Simulation summary

CdO₆Sn₂Zn (R3, rhombohedral), +3.38% shear deformation between [11̄00] and [0001] | GGA-PBEsol | mean distance to the nearest neighbour 2.056 Å | shortest distance from Zn to its first shell of neighbours 2.036 Å | longest distance from Zn to its first shell of neighbours 2.381 Å
C₄CdN₄S₄Zn (I4̄, tetragonal), +2.4% [001] uniaxial strain | GGA-PBEsol | lattice constant a 10.99 Å | lattice constant c 4.793 Å | density 2.353 g/cm³ | mean distance to the nearest neighbour 1.459 Å | shortest distance from C to its first shell of neighbours 1.175 Å | longest distance from C to its first shell of neighbours 1.175 Å [experiment: unstrained C4CdN4S4Zn (I-4): a = 11.135, c = 4.376 Å (X-ray diffraction)]